Simulation summary

DFT (r2SCAN) run on CdZn2Sb3 (#14) finished: calculated E_gap = 0.18 eV
DFT (r2SCAN) run on Rb3KAu3Br (#166) finished: formation enthalpy = -0.70 eV atom⁻¹
r²SCAN+rVV10 run on LiBe2GaSe4 (#31) finished: density ρ = 4.33 g/cc, signed distance to the hull of all other phases (positive above) = 32 meV per atom, E_coh per atom = 3.86 eV atom⁻¹
DFT (r2SCAN) run on Ca2Y6BiSe7 (#225) finished: ratio of the two largest principal plasma energies (smaller/larger) = 1, solar absorptivity of a planar surface = 56 %, visible light transmission (VLT) at 10 nm film thickness = 74 %, negative of the ratio of the real to the imaginary part of the permittivity at 633 nm = 0.03, reflectance (633 nm) = 25 %, difference in reflectivity between polarization directions at a wavelength of 633 nm = 0 points
DFT (r2SCAN) run on ScHf2ZrOs4 (#139), (112) surface finished: work function = 3.31 eV
DFT (r2SCAN) run on Be2AsN3 (#44) finished: net magnetization = 0.00 Bohr magnetons per atom
DFT-PBEsol run on MoBO3 (R-3c) finished: rigidity modulus = 68 GPa, Young's modulus (Y) = 182 GPa
hybrid DFT (HSE06) run on Ta2Ru4CdSn (I41/amd) finished: calculated Eg (direct) = 0.30 eV
hybrid DFT (HSE06) run on Ti4O5N2 (#2), temperature: 300 finished: HSE06 κph(300 K) along the crystallographic c axis from the Peierls–Boltzmann equation = 3.10 W m⁻¹ K⁻¹
DFT (r2SCAN) run on ScRu2Ge2 (#57) finished: density ρ = 8.34 g/cc, signed distance to the hull of all other phases (positive above) = 11 meV per atom, E_coh per atom = 5.48 eV atom⁻¹, Fermi-level density of states = 0.11 per eV per atom
r²SCAN+rVV10 run on Ti6PbTe (#200) finished: formation enthalpy = -0.28 eV atom⁻¹
B3LYP run on rutile GeO2 (P42/mnm) finished: formation enthalpy = -1.64 eV atom⁻¹; vs experiment: formation enthalpy = -580.1 kJ/mol, or -2.004 eV/atom (298.15 K)